Compound, Space group, Case, Theory, Remark, Calculated band gap [eV], expt.
Al5AsSb4, #44, pressure: 0.5 GPa, vdW-DF2, -, 0.68, -
MgYPt4, F-43m, -, DFT-r2SCAN, -, 0.00, -
Ga2InSe2, #8, in the InGa2Te2 lattice, DFT-HSE06, -, 0.00, -
MgO2Zn, #12, pressure: 5 GPa, HSEsol, -, 4.12, Mg0.5Zn0.5O (alloy): band gap 4.5 eV (film)
Al2In3P2Sb3, #160, -, DFT-r2SCAN, doubtful: the gap is so narrow that the bands may be crossed or inverted, 0.04, -
AlB2GaN4, #38, biaxially strained by -1.5% in the (001) plane, rMGGAC, -, 3.67, -
Ge2HfO8Zr, #119, -, ωB97X, -, 11.52, -
NiO4W, #13, biaxially strained by +1% in the (001) plane, DFT-r2SCAN, not the ground state, 1.78, "NiO4W (P2/c): optical gap 3.0 eV (from a Tauc plot that assumes an indirect gap, at room temperature, by optical absorption, on a platelet of compacted powder)"
AlCo2Ti, #123, -, r2SCAN+SOC, -, 0.00, -
Cu4OS3, #121, pressure: 5 GPa, DFT-r2SCAN, -, 0.00, -
MoTa7, #65, "biaxially strained by -2.4% in the (010) plane, cell otherwise fixed", DFT-r2SCAN, -, 0.00, -
HgAl2PbCl4, C2/m, on the lattice of HgIn2PbCl4, DFT-HSE06, -, 0.00, -
InAl2BN4, P-42m, "+3.6% uniaxial strain along [001], other dimensions held", TASK, -, 3.00, -
Cd2Mg2SeTe3, #156, -, HSE03, -, 1.86, -
ZrAuZn4, P6/mmm, -, DFT-HSE06, -, 0.00, -
Zn7Se4S2Te, Cm, +3.6% shear strain between [001] and [010], HSE12s, -, 1.97, -